InTe in C2/m; PET-MAD-S 1.6+D3(BJ) (machine-learned potential) (remark: doubtful: it relaxed to a cell whose proportions differ from the given one's by over 8%); bulk modulus B0: 24 GPa [experiment: InTe (I4/mcm): bulk modulus = 28.7 GPa (high-pressure diffraction)]